La5GaSn2 intermetallic (I4/mcm) by r2SCAN, for the best-conducting or the mean polarisation (remark: above a zero of ε1 at 0.71 eV that is too damped to count) => lowest plasmon energy (best-conducting or mean polarization) 12.15 eV
palladium silver phosphide (Pd6Ag2P) (Fm-3m) by linear response in r2SCAN => electron-phonon mass enhancement parameter λ 0.25
terbium sulfide (Tb5S7) (C2/m) by r2SCAN+rVV10, with independent particles => Im(ñ) of the film at 193 nm 1.82, real part of the film's complex refractive index at 193 nm 2.31
ZnAlSbTe (R3m) by Boltzmann equation in r2SCAN => wave-like tunneling fraction of the lattice thermal conductivity at 300 K from the Boltzmann transport equation with r2SCAN 0.26 %, ratio of maximum to minimum directional lattice thermal conductivity at 300 K from the Boltzmann transport equation with the r2SCAN functional 1.12, lattice thermal conductivity along the least conductive direction at 300 K (BTE, r2SCAN) 14.38 W m-1 K-1, average frequency-normalised phonon linewidth at 300 K (Boltzmann transport, r2SCAN) 0.66 %, κ_l,avg at T = 300 K (r²SCAN) 15.53 W m-1 K-1
ordered In0.75Ga0.25P (P-43m) by r2SCAN+rVV10 => net magnetic moment μ 0.00 Bohr magnetons per atom
tungsten cobalt boride (W2CoB2) (Immm) by the bands' velocities (r2SCAN, with PBEsol's spin-orbit correction) => Drude plasma frequency from r2SCAN, SOC-corrected where applicable 4.17 eV
Ru2GeP (P21/c) by DFT-r2SCAN => net magnetic moment μ 0.00 Bohr magnetons per atom
scandium aluminum oxide (Sc3Al5O12) (Ia-3d) by DFT-r2SCAN => four-phonon scattering fraction for heat-carrying modes at 300 K from the Boltzmann transport equation with r2SCAN 5.0 %
Ca2GaSi3 (Imm2) by r2SCAN with the coupling to phonons => linear specific heat coefficient γ_el (r2SCAN, incl. any SOC correction) 6.82 mJ/(mol K²)
Ti5Co6In (Cmmm) by DFT-r2SCAN => net magnetic moment μ 0.42 Bohr magnetons per atom
As2SeS2 (P21/c) by DFT-HSE06 => calculated min. direct gap 1.92 eV
SrCa2(PO4)2 (R-3m) by DFT-r2SCAN => bulk modulus B_0 106 GPa
TaVC (P3m1) by the Boltzmann equation for a metal (r2SCAN, scaled by Ziman's formula, with PBEsol's spin-orbit correction) => r2SCAN Ziman electron-phonon resistivity at 77 K, SOC-corrected where applicable 2.80 μΩ·cm
neodymium hafnium nitride (NdHf2N3) (P-3m1) by r2SCAN, with independent particles => Im(ñ) of the film at 193 nm 1.32, real part of the film's complex refractive index at 193 nm 2.47, thickness needed to block 193 nm light to OD 3 78 nm
Ca6Pd2Ag intermetallic (P-31m) by isotropic Eliashberg theory in r2SCAN => superconducting critical temperature T_c (isotropic Migdal–Eliashberg, r2SCAN, with any spin–orbit coupling correction) 0.0 K
Sc5Si2Te (Cmcm) by r2SCAN+rVV10 => net magnetic moment μ 0.00 Bohr magnetons per atom
potassium scandium telluride (KScTe4) (P4/nbm) by DFT-r2SCAN => net magnetic moment μ 0.00 Bohr magnetons per atom
zinc tungsten oxide (ZnWO4) (P2/c) by Boltzmann equation in r2SCAN => wave-like tunneling fraction of the lattice thermal conductivity at 300 K from the Boltzmann transport equation with r2SCAN 8.42 %, ratio of maximum to minimum directional lattice thermal conductivity at 300 K from the Boltzmann transport equation with the r2SCAN functional 2.50, lattice thermal conductivity along the least conductive direction at 300 K (BTE, r2SCAN) 2.57 W m-1 K-1, average frequency-normalised phonon linewidth at 300 K (Boltzmann transport, r2SCAN) 2.50 %, lattice thermal conductivity (κ_xx + κ_yy + κ_zz)/3 at 300 K (r2SCAN, BTE) 4.37 W m-1 K-1, mean phonon thermal conductivity κ_ph at 300 K and 20 nm grain size calculated with the r2SCAN functional 2.63 W m-1 K-1 [expt.: thermal conductivity 3.17 W/(m K) (along b, 300 K, steady-state longitudinal heat flow)]
barium indium oxide (Ba3In2O6) (I4/mmm) by r2SCANh => calculated band-gap energy 2.04 eV [expt.: band gap 2.8 eV (tetragonal, powder)]
orthorhombic CuSe by rev-vdW-DF2 => ρ_calc 5.95 g cm⁻³, energy above the convex hull of competing phases 11 meV per atom, density of states at the Fermi energy 0.33 per eV per atom [expt.: CuSe (P63/mmc): density 6 g/cm³]
copper mercury gallium sulfide (CuHg2GaS4) (I-42m) by r2SCAN, from the elastic constants => longitudinal elastic wave velocity of the polycrystalline aggregate 3.98 km/s, polycrystalline shear wave velocity v_s 1.89 km/s, elastic Debye temperature 223 K
D03-ordered Fe3Al by r2SCAN, harmonic => lowest zone-center optical phonon frequency from r2SCAN (imaginary modes shown as negative) 186 cm⁻¹, ω_max(Γ) (r2SCAN, no LO-TO splitting) 356 cm⁻¹, softest cell-doubling zone-boundary phonon in r2SCAN (imaginary frequencies given as negative) 78 cm⁻¹, r2SCAN most negative phonon frequency (0 if no imaginary modes) -64 cm⁻¹, maximum phonon frequency (r2SCAN) 367 cm⁻¹
sodium niobium fluoride (Na2NbF6) (P42/mnm) by DFT-HSE06 => calculated min. direct gap 2.43 eV
Cu2CdGeTe3S (Cm) by Boltzmann equation in r2SCAN => wave-like tunneling fraction of the lattice thermal conductivity at 300 K from the Boltzmann transport equation with r2SCAN 1.75 %, ratio of maximum to minimum directional lattice thermal conductivity at 300 K from the Boltzmann transport equation with the r2SCAN functional 1.26, lattice thermal conductivity along the least conductive direction at 300 K (BTE, r2SCAN) 3.36 W m-1 K-1, average frequency-normalised phonon linewidth at 300 K (Boltzmann transport, r2SCAN) 2.06 %, κ_l,avg at T = 300 K (r²SCAN) 3.8 W m-1 K-1